How well do first-principles methods describe C9H10O3 (P21)?

### Volume
| source | value | notes |
|---|---|---|
| expt. | 9.48 Å³/atom | 122 K, diffraction |
| r2SCAN+rVV10 | 8.97 Å³/atom | calculated |